Calculated properties

According to r2SCAN, I1 K2 Mn1 O6 in I4/mmm has a V/N of 12.3 Å^3/atom.

According to r2SCAN, Cs1 Ga2 In1 Rb1 in I4/mmm has a V/N of 34.2 Å^3/atom.

According to PBE, Ge2 Mn3 Nb3 Sb1 in P-62m has a V/N of 15.9 Å^3/atom.

According to r2SCAN+rVV10, o'-P2O5 has a V/N of 11.3 Å^3/atom. As measured, it has a volume of 11.69 Å³/atom (diffraction).

According to PBE, NaLa2TaO6 in P21/c has a V/N of 14.3 Å^3/atom.

According to r2SCAN, P1 Rh1 S1 in Pmn21 has a V/N of 15.5 Å^3/atom.

At the r2SCAN level, B1 Cu1 F6 in C2/m shows a V/N of 12.0 Å^3/atom.

At the r2SCAN level, KCuO2 in Cmcm shows a V/N of 17.3 Å^3/atom. In experiments on it, the volume is 17.33 Å³/atom (diffraction).

At the r2SCAN level, H1 Sb1 Sr1 Zn1 in P3m1 shows a V/N of 21.4 Å^3/atom.

At the HSE06 level, Au1 Rb2 Tl1 in Cmcm shows a V/N of 43.3 Å^3/atom.

At the r2SCAN level, As1 La3 Te2 in P63/mmc shows a V/N of 32.7 Å^3/atom.

According to r2SCAN, Ga2 Li2 Ni1 in R-3m has a V/N of 13.0 Å^3/atom.

At the r2SCAN level, Lu5 Sn3 in P63/mcm shows a V/N of 26.1 Å^3/atom.

According to r2SCAN, half-Heusler LiMgAs has a V/N of 19.6 Å^3/atom.

According to r2SCAN+rVV10, Br2 Mo1 O2 in Fmm2 has a V/N of 22.4 Å^3/atom.

At the r2SCAN level, Fe3 K2 O6 Tl1 in C2 shows a V/N of 16.0 Å^3/atom.

At the r2SCAN+rVV10 level, Br1 Cl3 Re1 in Immm shows a V/N of 23.7 Å^3/atom.

According to r2SCAN, ScPt2Al in Pnma has a V/N of 15.9 Å^3/atom.

At the r2SCAN+U level, smithsonite (ZnCO3) shows a V/N of 9.3 Å^3/atom. As measured, it has a volume of 9.39 Å³/atom (diffraction).

At the r2SCAN+rVV10 level, Cl1 F2 O1 Ru1 in P42/mnm shows a V/N of 16.5 Å^3/atom.

According to r2SCAN, Cs2AgPbF6 in Fm-3m has a V/N of 19.6 Å^3/atom.

At the r2SCAN level, B1 Ca1 Li1 O3 in P-62m shows a V/N of 11.6 Å^3/atom. Measurements on B1 Ca1 Li1 O3 (Pbca) find a volume of 10.30 Å³/atom (diffraction).

At the r2SCAN+U level, Ge1 Mn1 O3 in Pmma shows a V/N of 10.3 Å^3/atom. Measurements on Ge1 Mn1 O3 (Pbca) find a volume of 12.07 Å³/atom (diffraction).

At the r2SCAN level, Au4 In1 Pt1 Y2 in R3m shows a V/N of 20.2 Å^3/atom.